PET-OMAD-S (machine-learned potential) gives MgLa2Al [Fm-3m] (on the lattice of MgY2Al) a lowest zone-center optical phonon frequency (negative if imaginary) of 123.3 cm⁻¹.
r2SCAN gives Ba3Lu2O6 [I4/mmm] a mass per unit volume of 7.201 g/cm³, an average distance from each atom to its closest neighbor of 2.264 angstrom, an a-axis length of 4.296 angstrom, a cell parameter along the c axis of 21.44 angstrom and a ⟨dNN⟩ (Lu site, 5-fold coordination) of 2.158 angstrom.
HSE06 gives wolframite-type magnesium tungstate (-2% biaxial strain in the (001) plane) a calculated energy gap of 4.98 eV. As measured, unstrained MgWO4 (wolframite, monoclinic, P2/c) has a band gap of 4.06 eV.
mTASK gives YHOSe [P21/m] (remark: doubtful) a hole eff. mass (directional harmonic avg.) of 0.906 m_0.